{"formula": "AuAg", "sg": "P4/mmm", "xc": "EAM (force field)", "volume per atom [Å³ per atom]": 16.8}
{"formula": "RbCsBr₂", "sg": "P4/mmm", "xc": "DFT (PBE)", "volume per atom [Å³ per atom]": 47.2}
{"formula": "AlInScN₃", "sg": "P3m1", "case": "+1% strain applied along the [0001] axis", "xc": "DFT (PBEsol)", "volume per atom [Å³ per atom]": 10.7}
{"formula": "ZnO", "sg": "F-43m", "case": "+3% biaxial strain in the (111) plane", "xc": "Tersoff (force field)", "volume per atom [Å³ per atom]": 12.2, "experiment": "unstrained ZnO (P63mc): volume = 11.80 Å³/atom (diffraction)"}